First-principles data

Q: What does r2SCAN meta-GGA give for OsTc$_3$ (space group #194)?
A: The net magnetic moment μ is 0.00 μ_B/atom.

Q: What does DFT (PBE) give for O$_4$S$_3$Zn$_3$ (space group #4)?
A: The formation energy from the elements is -1.11 eV atom⁻¹.

Task: estimate the r2SCAN+U result for vanadium(II) fluoride (space group #141).
Answer: atomic volume 13.4 Å³/atom
Measurements on VF2 (P42/mnm) find a volume of 12.44 Å³/atom (diffraction).

Q: What does r2SCAN+U give for CrCsF$_6$Sc (space group #119) (remark: the magnetic order is undecided)?
A: The net magnetic moment μ is 0.00 μ_B/atom.

Task: estimate the r2SCAN+rVV10 result for FeSi-type RuSi (space group P213).
Answer: D$_{calc}$ 8.29 g/cm^3, E$_{compound}$ − E$_{competing}$ phases -77 meV per atom and cohesion energy 6.42 eV atom⁻¹
Experiment gives it a density of 8.3 g/cm³ (cubic, T^4).

Q: What does DFT (PBEsol) give for BeCo$_2$Fe (space group #225)?
A: The atomic volume is 9.8 Å³/atom.

Q: What does r2SCAN+rVV10 give for NiBO3 (space group R-3c)?
A: The D$_{calc}$ is 4.80 g/cm^3, the cohesion energy is 5.77 eV atom⁻¹ and the Fermi-level density of states is 0.12 per eV per atom.

Q: What does r2SCAN meta-GGA give for monoclinic silver carbonate?
A: The formation energy from the elements is -0.85 eV atom⁻¹.
Experiment gives it a formation enthalpy of -505.8 kJ/mol, or -0.8737 eV/atom (powder, 298 K, standard thermochemical value).

Task: estimate the r2SCAN meta-GGA result for Bi$_4$CsPd$_3$Sb (space group #183) (non-spin-polarized).
Answer: formation energy from the elements -0.32 eV atom⁻¹

Q: What does r2SCAN meta-GGA give for rock-salt protactinium nitride?
A: The shear elastic modulus is 101 GPa and the E-modulus is 265 GPa.

Task: estimate the r2SCAN meta-GGA result for AgIn$_2$LiTe$_4$ (space group #7).
Answer: net magnetic moment μ 0.00 μ_B/atom

Q: What does r2SCAN meta-GGA give for Lu$_2$Pt (space group #62)?
A: The shear elastic modulus is 29 GPa and the E-modulus is 77 GPa.

Q: What does r2SCAN+U+rVV10 give for Cl$_4$CsTi (space group #123)?
A: The maximum atomic magnetic moment μ$_{max}$ is 0.82 Bohr magnetons, the magnetization is 0.00 T and the energy advantage of parallel spin alignment over the best alternative arrangement is -26 meV per magnetic atom.

Task: estimate the r2SCAN+rVV10 result for F$_3$SnTl (space group #63).
Answer: formation energy from the elements -2.25 eV atom⁻¹

Q: What does r2SCAN meta-GGA give for manganese(III) oxide (space group #14)?
A: The atomic volume is 10.6 Å³/atom.
As measured, Mn2O3 (Ia-3) has a volume of 10.45 Å³/atom (diffraction).

Task: estimate the r2SCAN meta-GGA result for Li$_2$MgSe$_4$Si (space group #82).
Answer: high-frequency dielectric constant ε$_∞$ (r2SCAN) 4.49

Q: What does r2SCAN meta-GGA give for MnP-type ruthenium arsenide?
A: The D$_{calc}$ is 9.60 g/cm^3, the E$_{compound}$ − E$_{competing}$ phases is 32 meV per atom, the cohesion energy is 4.89 eV atom⁻¹ and the Fermi-level density of states is 0.18 per eV per atom.

Q: What does r2SCAN meta-GGA give for O$_6$Tc$_2$Th (space group #155)?
A: The D$_{calc}$ is 7.52 g/cm^3, the E$_{compound}$ − E$_{competing}$ phases is 180 meV per atom and the cohesion energy is 6.28 eV atom⁻¹.

Q: What does DFT (PBE) give for As$_2$Cu$_3$KNa$_2$ (space group #166)?
A: The calculated energy gap is 0.60 eV.

Q: What does r2SCAN meta-GGA give for Al$_2$EuOs$_4$Si$_2$ (space group #139)?
A: The calculated energy gap is 0.00 eV.

Q: What does rev-vdW-DF2 give for (C$_4$H$_4$N$_2$)(C$_2$I$_2$) (space group #12)?
A: The formation energy from the elements is 0.31 eV atom⁻¹.

Task: estimate the HSE06 hybrid DFT result for Cs$_2$NaS$_4$Ta (space group #70).
Answer: atomic volume 36.9 Å³/atom

Q: What does r2SCAN meta-GGA give for Cs$_{15}$Mn$_2$O$_3$ (space group #174)?
A: The atomic volume is 100.2 Å³/atom.

Task: estimate the r2SCAN+rVV10 result for Br$_2$CsF (space group #123).
Answer: atomic volume 32.1 Å³/atom

Q: What does r2SCAN meta-GGA give for B$_2$Mo$_2$Ru (space group #127)?
A: The maximum atomic magnetic moment μ$_{max}$ is 0.73 Bohr magnetons, the magnetization is 0.27 T, the magnitude of the spin polarization at the Fermi level is 21 % and the energy advantage of parallel spin alignment over the best alternative arrangement is 18 meV per magnetic atom.

Q: What does r2SCAN+D4 give for C$_2$Cl$_3$N$_3$ (space group #36)?
A: The formation energy from the elements is 0.14 eV atom⁻¹.

Q: What does r2SCAN+U fit to orders, mean field give for manganese(II) oxide (space group #194) (transition: Néel)?
A: The molecular-field Néel point (fit to ordered spin states) is 242 K.

Task: estimate the r2SCAN meta-GGA result for CdF$_4$Tl$_2$ (space group #58).
Answer: net magnetic moment μ 0.00 μ_B/atom

Q: What does r2SCAN+D4 give for germanium phosphide (space group #123)?
A: The atomic volume is 17.7 Å³/atom.
Experiment gives GeP (C2/m) a volume of 20.75 Å³/atom (90 K, diffraction).

Q: What does PBEsol+U+V give for CoCuKO$_3$ (space group #15) (element: Co)?
A: The mean linear-response U is 8.33 eV, the mean linear-response V (metal–ligand) is 1.22 eV and the PBEsol+U+V d-orbital weight at the VBM is 14 %.

Q: What does PBEsol+DMFT at 600 K give for CaMnSi (space group #129) (double counting: following, kelvin: 600)?
A: The percentage of magnetic-ion-derived states at the poorer edge of the DMFT gap E$_g$, reported as 0 if E$_g$ is zero or set by a wide band is 0.0 %.

Task: estimate the HSE06 hybrid DFT result for monoclinic ScOF (space group P21/c).
Answer: calculated energy gap 6.41 eV